r²SCAN predicts that CuF$_{4}$Mn [I4/mcm, #140] has an atomic volume of 11.2 Å³/atom. r²SCAN predicts that LaPO4 [P6222] has an atomic volume of 16.3 Å³/atom. When LaPO4 (P21/c) is measured, the volume is 12.74 Å³/atom (diffraction). r²SCAN predicts that CrLiO$_{6}$Tc$_{2}$ [R3, #146] has an atomic volume of 10.3 Å³/atom. r²SCAN gives FeMo$_{2}$O$_{8}$Rb [P$\bar{3}$m1, #164] an atomic volume of 17.5 Å³/atom. r2SCAN+U gives Cl$_{2}$Co [I$\bar{4}$2d, #122] an atomic volume of 26.2 Å³/atom. When Cl2Co (R-3m) is measured, the volume is 21.09 Å³/atom (diffraction). r²SCAN predicts that AuGdS$_{2}$ [C2/m, #12] has an atomic volume of 27.3 Å³/atom. r2SCAN+rVV10 predicts that Tl3La2Br12Cl3 [R32] has an atomic volume of 60.1 Å³/atom. r2SCAN+rVV10 gives Hf2As4O13F2 [C2] an atomic volume of 15.8 Å³/atom. r2SCAN+rVV10 predicts that PbS$_{3}$Sn [C2/m, #12] has an atomic volume of 25.4 Å³/atom. r²SCAN gives KBiSCl2 [P21/m] an atomic volume of 30.4 Å³/atom. r²SCAN gives As$_{3}$Ca$_{3}$Sc [R3c, #161] an atomic volume of 23.8 Å³/atom. r2SCAN+rVV10 gives In2TeS [R3m] an atomic volume of 30.9 Å³/atom. r²SCAN gives Au$_{3}$Bi$_{4}$Y$_{3}$ [I$\bar{4}$3d, #220] an atomic volume of 25.9 Å³/atom. r2SCAN+rVV10 gives MgInAlTe4 [I-4] an atomic volume of 34.0 Å³/atom. r2SCAN+rVV10 gives Bi$_{2}$S$_{3}$ [C2/c, #15] an atomic volume of 25.7 Å³/atom. In experiments on Bi2S3 (Pnma), the volume is 24.91 Å³/atom (diffraction). r²SCAN gives Sc2Ni6B [Fm-3m] an atomic volume of 11.8 Å³/atom. GGA-PBE predicts that BeMn$_{3}$ [Pm$\bar{3}$n, #223] has an atomic volume of 9.9 Å³/atom. r²SCAN gives CaN$_{4}$U$_{2}$ [R$\bar{3}$m, #166] an atomic volume of 14.1 Å³/atom. HSEsol predicts that Cs2Pt3S4 [Fmmm] has an atomic volume of 26.5 Å³/atom. Experiment gives Cs2Pt3S4 (Fmmm) a volume of 26.22 Å³/atom (diffraction). r2SCAN+U gives alpha-B$_{2}$FeO$_{4}$ an atomic volume of 8.1 Å³/atom. r²SCAN predicts that IrPtSi$_{2}$Th [P4/nmm, #129] has an atomic volume of 17.7 Å³/atom. r2SCAN+rVV10 predicts that Pd$_{2}$S$_{3}$Se [P2$_{1}$, #4] has an atomic volume of 19.9 Å³/atom. r²SCAN predicts that Cs$_{2}$GdNaP$_{2}$ [Ibam, #72] has an atomic volume of 34.3 Å³/atom. HSE predicts that Br$_{2}$Cl$_{3}$Cs$_{2}$Pd [I4/mmm, #139] has an atomic volume of 36.6 Å³/atom. HSE predicts that CsCuF$_{4}$ [P4/mmm, #123] has an atomic volume of 16.1 Å³/atom. r²SCAN gives AlFeGa$_{4}$Sc [P4/mmm, #123] an atomic volume of 16.2 Å³/atom. r2SCAN+rVV10 predicts that EuF$_{7}$P [R3, #146] has an atomic volume of 12.1 Å³/atom. r²SCAN predicts that Al$_{2}$Pa [I4$_{1}$/amd, #141] has an atomic volume of 19.6 Å³/atom. r²SCAN predicts that BaO$_{6}$Pa$_{2}$ [Immm, #71] has an atomic volume of 14.3 Å³/atom. r²SCAN predicts that NaEuW2O6 [Imm2] has an atomic volume of 12.1 Å³/atom. r2SCAN+U predicts that Ba$_{2}$CoNbO$_{6}$ [Fm$\bar{3}$m, #225] (no spin) has an atomic volume of 12.6 Å³/atom. r²SCAN gives BNaO$_{6}$Si$_{2}$ [C2, #5] an atomic volume of 11.9 Å³/atom.